Computed values

In experiments on In4Se3 (Pnnm), a = 15.287, b = 12.306, c = 4.08 Å (powder X-ray diffraction, on the paper's own axes). PBEsol predicts that In4Se3 (Pnnm) has a lattice parameter along the a axis of 12.247 Å, a b-axis length of 15.006 Å and a c of 4.117 Å.
HSE06 gives Zn₂PN₃ (#36) (using the r²SCAN-relaxed structure) a theoretical minimum vertical gap between the valence and conduction bands of 4.97 eV.
Experiment gives Li2IrO3 (C2/m) a band gap of 0.34 eV (optical conductivity onset). revPBE+D3 predicts that alpha-Li2IrO3 (C2/m) has a theoretical bandgap of 0.0 eV.
In experiments on PbBr2 (Pnma), the optical gap is 3.97 eV (8 K, polarized reflectance). HSE06+D3 gives cotunnite-type PbBr₂ a theoretical bandgap of 4.1 eV.
In the lab, CaZn2P2 (P-3m1) shows a volume of 19.31 Å³/atom (diffraction). rev-vdW-DF2 gives CaZn₂P₂ (#164) a volume of 19 A^3/atom.
G0W0 from HSE06 gives crednerite (CuMnO₂) (geometry: r2SCAN+U) a theoretical minimum vertical gap between the valence and conduction bands of 2.44 eV.
r2SCANh gives wurtzite-derived BeSiN₂ a formation energy of -1.4 eV atom⁻¹.
revTPSS gives Ru2VGe (Fm-3m) a lattice parameter along the a axis of 5.962 Å.
Measurements on BaCO3 (Pnma) find a = 6.428, b = 5.313, c = 8.896 Å (diffraction, on the paper's own axes). r2SCANh predicts that witherite (BaCO₃) (#62) has a lattice parameter along the a axis of 6.404 Å, a b-axis length of 5.321 Å and a c of 8.927 Å.
When CoPt3 (Pm-3m) is measured, the C11 is 297 GPa (L12 ordered (Cu3Au type), single crystal, 300 K, inelastic neutron scattering). PBEsol gives L12 CoPt₃ a shear modulus (isotropic average) of 108 GPa, an E_iso of 285 GPa, an isotropic Poisson ratio ν of 0.322, a single-crystal elastic constant C11 of 370 GPa, a single-crystal elastic constant C12 of 214 GPa and a single-crystal elastic constant C13 of 214 GPa.
In experiments on PrH2 (Fm-3m), the volume is 13.99 Å³/atom (diffraction). MACE-MPA-0 (a learned potential that was trained on PBE), at its own relaxed structure and not DFT's gives fluorite-type PrH₂ a volume of 14 A^3/atom.
HSE06 predicts that hexagonal La₂O₂S (using the r²SCAN-relaxed structure) has a theoretical bandgap of 4.1 eV.